Simulation summary

A15 GaNb3; r²SCAN; ρ: 8.414 g/cm^3; average nearest-neighbour interatomic distance: 2.657 Å; lattice constant a: 5.162 Å; average Nb-site bond length (14 nearest neighbors): 2.999 Å [observed: a = 5.171 Å (Cr3Si type, annealed)]
Cu2AlGaO4 in P-3m1; SevenNet-0+D3(BJ) (machine-learned potential); Voigt–Reuss–Hill shear modulus: 56.97 GPa; Young's modulus E in the Hill approximation: 154.0 GPa; elastic modulus C11: 249.9 GPa; elastic modulus C12: 88.34 GPa; elastic modulus C13: 108.8 GPa; elastic modulus C33: 540.5 GPa
SnPtS4, sheet, +3% uniaxial strain along a shortest lattice vector; GLLB-SC; calculated electronic band gap: 2.22 eV
BaSrTi2O6 (barium strontium titanium oxide) in P4/mmm, #123, +1% axial strain in the [001] direction; LDA; calculated Eg (direct): 1.972 eV [observed: BaSrTi2O6 (alloy, Pm-3m): smallest direct gap = 3.96 eV (film, optical transmittance)]
WNbS2Se2 in P3m1, #156; PET-OMat-S (machine-learned potential) (remark: doubtful: it includes the strain energy of another functional's geometry); ΔEf: -0.77 eV/atom
Hf3Sb2S3 in P-62m, #189; PET-OMAD-S (machine-learned potential); cell volume per atom: 22.2 Å3/atom
WNbSSe3 in P3m1, #156; optB88-vdW; DOS within ~0.4 eV of EF: 0.435 states/eV per atom
LiNbO3-type ZnGeO3 in R3c, #161, (10-10) in-plane biaxial strain of -1%; HSE06@PBE; calculated Eg (direct): 3.195 eV
CsAu3Se2 (cesium gold selenide) in P-3m1, #164, biaxially strained by -2.25% in the (10-10) plane, cell otherwise fixed; MACE-MPA-0+D3(BJ) (machine-learned potential); minimum optical phonon frequency ω_min at the Γ point (imaginary modes negative): 33.65 cm^-1
post-perovskite Ga2O3; GGA-PBE; ΔEf: -1.54 eV/atom [observed: Ga2O3 (β, C2/m): formation enthalpy = -260.3 kcal/mol (298 K)]
Sn2GeTe3 in P-3m1, #164; r²SCAN; cell volume per atom: 30.4 Å3/atom
ordered HfSi0.75Ge0.25 in P2/m, #10; TPSS (remark: doubtful: it includes the strain energy of another functional's geometry); ΔEf: -0.51 eV/atom
W3MoSe4Te4 in Pmm2; PBE+D3(BJ); cell volume per atom: 22.1 Å3/atom
Ru3O (ruthenium oxide) in P-31c, #163, keeping the Mo3O lattice; GGA-PBEsol; DOS within ~0.4 eV of EF: 1.023 states/eV per atom
Pt7Si4 (platinum silicide) in Imm2, #44, under 2 GPa; r²SCAN; DOS within ~0.4 eV of EF: 0.292 states/eV per atom
PdNi2Si3 (palladium nickel silicide) in P4mm, #99, +2% axial strain in the [100] direction; MACE-MPA-0 (machine-learned potential); cell volume per atom: 12.5 Å3/atom
ordered Sn0.25Ge0.75Se in Cmmm, #65; PET-OMat-S (machine-learned potential); Voigt–Reuss–Hill shear modulus: 30.54 GPa; Young's modulus E in the Hill approximation: 77.18 GPa; Poisson's ratio (Voigt–Reuss–Hill average): 0.264; speed of sound (longitudinal, polycrystalline): 4.103 km s⁻¹; speed of sound (shear waves, polycrystal): 2.325 km s⁻¹; Debye temperature from elastic constants: 267.0 K
ordered Hf0.75Zr0.25O2 in P1, #1, (001) in-plane biaxial strain of +1.5%; GGA-PBEsol; calculated electronic band gap: 3.95 eV
Al3PAs2 in P3m1, #156; GW (G₀W₀@LDA); calculated electronic band gap: 1.86 eV
MoP (molybdenum phosphide) in P-6m2, #187; GGA-PBE; cell volume per atom: 14.5 Å3/atom [observed: volume = 14.35 Å³/atom (diffraction)]
MoSn2S6 (molybdenum tin sulfide) in C2/m, #12, -1% axial strain in the [100] direction; optB88-vdW; net magnetization: 0.08 μB per atom
YScGaN3 (yttrium scandium gallium nitride) in P3m1, #156, keeping the YScInN3 lattice; GW (G₀W₀@PBE); calculated Eg (direct): 2.495 eV
Na2TaNbO6 (sodium tantalum niobium oxide) in R3, #146, (0001) in-plane biaxial strain of -1.5%; GGA-PBE; strain energy Es: 5.334 meV per atom; mean biaxial stress (tension positive): -4.337 GPa
AlB2-type NbB2 in P6/mmm, #191; WC; DOS within ~0.2 eV of EF: 0.338 states/eV per atom; Fermi-surface average of vF: 8.256 10⁵ m/s